We ran PET-MAD-S 1.6 (machine-learned potential) on rock-salt PbSe (Fm-3m) and found that its atomic volume is 29.6 Å3/atom. Experiment gives PbSe (Fm-3m) a volume of 28.45 Å³/atom (120 K, diffraction).
When monoclinic Se2 Te2 Ti5 (C2/m) (-2.4% (100) biaxial strain) is calculated with PET-OMAD-S (machine-learned potential), the atomic volume is 18.3 Å3/atom.
When monoclinic rubidium cobalt oxide (Rb3CoO3) (P21/c) is calculated with PBE+U, the atomic volume is 20.8 Å3/atom.
We ran PET-MAD-S 1.6+D3(BJ) (machine-learned potential) on SrPbTi2O6 (I4mm) (remark: doubtful: it relaxed to a cell whose proportions differ from the given one's by over 8%) and found that its atomic volume is 12.1 Å3/atom.
When trigonal barium strontium tin oxide (Ba2SrSn3O9) (P-3m1) is calculated with DFT (PBE), the atomic volume is 14.4 Å3/atom.
We ran DFT (PBEsol) on rhombohedral magnesium zinc oxide (MgZnO2) (R-3m) (-3% (0001) biaxial strain) and found that its atomic volume is 9.1 Å3/atom.
When monoclinic As1 Nb3 P2 (C2) (+1.6% (001) biaxial strain) is calculated with DFT (PBEsol), the atomic volume is 16.5 Å3/atom.
We ran MACE-MPA-0 (machine-learned potential) on trigonal indium gallium antimonide (InGaSb2) (P3m1) (uniaxially strained by -1.2% along [11-20]) and found that its atomic volume is 32.7 Å3/atom.
When SiC (P3m1) (at 4.5 GPa) is calculated with DFT (PBE), the atomic volume is 10.3 Å3/atom. Measurements on SiC (51-layer polytype, R3m) at ambient pressure find a volume of 10.34 Å³/atom (diffraction).
When monoclinic intermetallic AuInSn3 (Cc) (+0.5% (100) biaxial strain) is calculated with DFT (PBE), the atomic volume is 26.3 Å3/atom.
We ran DFT-LDA on PdAuSn8 (C222) (+1.5% uniaxial strain along [010]) and found that its atomic volume is 23.7 Å3/atom.
We ran PET-MAD-S 1.6 (machine-learned potential) on orthorhombic As1 Ga1 In1 P1 (Pmm2) and found that its atomic volume is 24.2 Å3/atom.
We ran PET-OMat-S (machine-learned potential) on rocksalt scandium mononitride (+1.5% (001) biaxial strain) and found that its atomic volume is 11.8 Å3/atom. As measured, unstrained ScN (Fm-3m) has a volume of 10.94 Å³/atom (diffraction).
When monoclinic intermetallic Nb3W4 (Cm) is calculated with PET-OMat-S (machine-learned potential), the atomic volume is 17.0 Å3/atom.
When Ga5AlSb6 (C222) is calculated with DFT (PBE), the atomic volume is 30.1 Å3/atom.
When rocksalt titanium mononitride (Fm-3m) (+2.4% (001) biaxial strain) is calculated with DFT (PBE), the atomic volume is 9.9 Å3/atom. As measured, unstrained TiN (Fm-3m) has a volume of 9.51 Å³/atom (diffraction).